DFT results

With r2SCAN+D3(BJ), we obtain for C₃H₃BrN₂O₃ in #11 (-0.5% biaxial strain in the (001) plane) (remark: doubtful) a harmonic mean of the directional hole effective masses of 2.758 m_e. Calculations on CH7N7O4 in Pc (at 2 GPa) with HSE06+D3(BJ) yield an average volume per atom of 8 Å3/atom. When CH7N7O4 (Pc) at ambient pressure is measured, the volume is 9.59 Å³/atom (293 K, diffraction). Calculations on TiAsSe₄ in #10 with WC yield a DOS within ~0.2 eV of EF of 0.455 states/eV per atom. With GFN1-xTB (tight binding), we obtain for FeTi₃S₆ in #148 (remark: doubtful: it relaxed to a cell whose proportions differ from the given one's by over 8%) a DOS within ~0.2 eV of EF of 2.236 states/eV per atom.